DFT results

We ran GGA-PBEsol on ScPdNS (space group P4/mmm) and found that its density of states within about 0.2 eV of the Fermi level is 0.258 states/eV per atom, its mean Fermi velocity is 8.477 10⁵ m/s, its shear modulus (Hill average) is 60.66 GPa, its Young's modulus (Hill average) is 161.8 GPa, its elastic constant C11 is 324.6 GPa and its elastic constant C12 is 156.7 GPa. When La2Cu2AlInGa4 (space group Pmm2) (+1.5% biaxial strain in the (100) plane) is calculated with DFT-LDA, the density of states within about 0.2 eV of the Fermi level is 0.308 states/eV per atom. We ran r2SCAN meta-GGA on PdPt$_2$AsTe (space group P2$_1$/m) and found that its density of states within about 0.2 eV of the Fermi level is 0.452 states/eV per atom. We ran HSE06 hybrid DFT on AuSn$_2$Te$_3$ (space group Immm) and found that its density of states within about 0.2 eV of the Fermi level is 0.330 states/eV per atom. When Sc2SiSe (space group R-3m) is calculated with TM, the density of states within about 0.2 eV of the Fermi level is 0.257 states/eV per atom and the mean Fermi velocity is 4.947 10⁵ m/s. We ran OFR2 on CoNi$_2$InSb (space group P$\bar{6}$m2) (-0.75% uniaxial strain along [1-100]) and found that its density of states within about 0.2 eV of the Fermi level is 0.889 states/eV per atom. When Fe3Ge (space group Fm-3m) is calculated with DFT-LDA, the density of states within about 0.2 eV of the Fermi level is 0.943 states/eV per atom, the mean Fermi velocity is 2.159 10⁵ m/s, the spin polarisation near the Fermi level is 3.69 %, the largest spin moment on one atom is 2.420 μB, the magnetocrystalline anisotropy (positive for an easy axis) is 0.000 meV/atom and the magnetocrystalline anisotropy per volume (positive for an easy axis) is 0.000 MJ/m³. When Fe3Ge (Pm-3m) is measured, the ordered moment is 2.2 μB (for Fe, magnetization and Mossbauer spectroscopy). When EuAgAl3 (space group I4mm) is calculated with PBEsol+SOC, the density of states within about 0.2 eV of the Fermi level is 1.298 states/eV per atom, the largest spin moment on one atom is 6.449 μB and the largest orbital moment on one atom, in size is 0.483 μB. We ran r2SCAN meta-GGA on Ru$_2$Pt$_2$Ni$_5$ (space group C2/m) and found that its density of states within about 0.2 eV of the Fermi level is 1.173 states/eV per atom, its spin polarisation near the Fermi level is -11.00 % and its largest spin moment on one atom is 0.902 μB. When NiAl3 (space group Pmmm) is calculated with r2SCAN+rVV10, the density of states within about 0.2 eV of the Fermi level is 0.387 states/eV per atom and the mean Fermi velocity is 7.529 10⁵ m/s. When YNi$_3$B$_2$ (space group P6/mmm) (on the lattice of YRh3B2) is calculated with v2-sregTM, the density of states within about 0.2 eV of the Fermi level is 0.694 states/eV per atom and the largest spin moment on one atom is 0.000 μB. When Co$_3$PtCu$_4$ (space group P2/m) (+1.6% biaxial strain in the (001) plane, other dimensions held) is calculated with GGA-PBEsol, the density of states within about 0.2 eV of the Fermi level is 0.996 states/eV per atom, the spin polarisation near the Fermi level is -63.58 %, the largest spin moment on one atom is 1.742 μB, the energy relative to the unstrained cell is 7.256 meV/atom and the mean in-plane stress, positive in tension is 6.244 GPa. We ran r2SCAN meta-GGA on FeCu7 (space group I4/mmm) (on the lattice of FePd7) and found that its density of states within about 0.2 eV of the Fermi level is 0.378 states/eV per atom, its spin polarisation near the Fermi level is -22.46 % and its largest spin moment on one atom is 3.484 μB. When delafossite RhPdO$_2$ (-2.4% uniaxial strain along [0001]) is calculated with r2SCAN meta-GGA, the density of states within about 0.2 eV of the Fermi level is 0.145 states/eV per atom, the energy relative to the unstrained cell is 6.966 meV/atom and the uniaxial stress, positive in tension is -7.633 GPa. When RuCo$_6$Ni$_2$ (space group Immm) is calculated with GAM, the density of states within about 0.2 eV of the Fermi level is 1.190 states/eV per atom, the spin polarisation near the Fermi level is -72.46 % and the largest spin moment on one atom is 1.904 μB. We ran r2SCAN+SOC on Ag3Bi2 (space group C2/m) and found that its density of states within about 0.2 eV of the Fermi level is 0.380 states/eV per atom. We ran PBEsol+SOC on CaCePd2As2 (space group P-3m1, #164) (remark: doubtful: the average over energy may be far from the value at the Fermi level itself, and can even change the other way) and found that its density of states within about 0.2 eV of the Fermi level is 1.857 states/eV per atom. When Fe$_3$B$_2$ (space group P4/mbm) (at 3 GPa) is calculated with DFT-LDA, the density of states within about 0.2 eV of the Fermi level is 0.867 states/eV per atom, the spin polarisation near the Fermi level is -27.15 % and the largest spin moment on one atom is 1.702 μB. When Co2WGe2 (space group I4/mmm) is calculated with DFT-LDA, the density of states within about 0.2 eV of the Fermi level is 0.866 states/eV per atom. We ran vdW-DF3-opt1 on NbSe (niobium monoselenide) (space group P6$_3$/mmc) and found that its density of states within about 0.2 eV of the Fermi level is 0.773 states/eV per atom and its mean Fermi velocity is 4.811 10⁵ m/s. When VPd$_2$Ge (space group I4/mmm) is calculated with r2SCAN meta-GGA (remark: not the ground state), the density of states within about 0.2 eV of the Fermi level is 0.455 states/eV per atom, the mean Fermi velocity is 3.436 10⁵ m/s, the spin polarisation near the Fermi level is 29.31 % and the largest spin moment on one atom is 1.345 μB. When MnAu$_5$ (space group Cmmm) is calculated with r2SCAN meta-GGA, the density of states within about 0.2 eV of the Fermi level is 0.331 states/eV per atom, the spin polarisation near the Fermi level is -19.15 % and the largest spin moment on one atom is 4.251 μB. When RuNi$_2$Pt$_2$Pd (space group P4/mmm) is calculated with PBEsol+SOC, the density of states within about 0.2 eV of the Fermi level is 1.502 states/eV per atom, the largest spin moment on one atom is 0.514 μB and the largest orbital moment on one atom, in size is 0.060 μB. When Cd$_4$SnSe$_5$ (space group R$\bar{3}$m) (on the lattice of Cd4SnS5) is calculated with TPSS, the density of states within about 0.2 eV of the Fermi level is 0.115 states/eV per atom. When V$_3$CrC$_4$ (space group P4/mmm) is calculated with r2SCAN meta-GGA, the density of states within about 0.2 eV of the Fermi level is 0.612 states/eV per atom, the shear modulus (Hill average) is 214.4 GPa, the Young's modulus (Hill average) is 527.7 GPa, the elastic constant C11 is 606.0 GPa, the elastic constant C12 is 205.6 GPa and the elastic constant C13 is 164.2 GPa. We ran GGA-PBEsol on MgHgPbSnTe$_4$ (space group P2/m) and found that its density of states within about 0.2 eV of the Fermi level is 0.248 states/eV per atom. When La$_3$Pt$_2$AuIn$_3$ (space group P$\bar{6}$2m) is calculated with DFT-LDA, the density of states within about 0.2 eV of the Fermi level is 0.659 states/eV per atom. We ran r2SCAN meta-GGA on Ti$_5$Te$_4$ (space group I4/m) (-3% uniaxial strain along [110]) (remark: doubtful: the average over energy may be far from the value at the Fermi level itself, and can even change the other way) and found that its density of states within about 0.2 eV of the Fermi level is 0.721 states/eV per atom. We ran GGA-PBEsol on Lu$_3$NiGa$_2$In$_3$ (space group P$\bar{6}$2m) and found that its density of states within about 0.2 eV of the Fermi level is 0.276 states/eV per atom. We ran r2SCAN meta-GGA on α-tungsten monoboride (+3% uniaxial strain along [100]) and found that its density of states within about 0.2 eV of the Fermi level is 0.286 states/eV per atom, its energy relative to the unstrained cell is 11.98 meV/atom and its uniaxial stress, positive in tension is 12.30 GPa. We ran DFT-LDA on PbSbNO$_2$ (space group P4/mmm) and found that its density of states within about 0.2 eV of the Fermi level is 0.103 states/eV per atom. We ran r2SCAN meta-GGA on Cu$_2$AsCl (space group P3m1) and found that its density of states within about 0.2 eV of the Fermi level is 0.406 states/eV per atom and its mean Fermi velocity is 4.636 10⁵ m/s.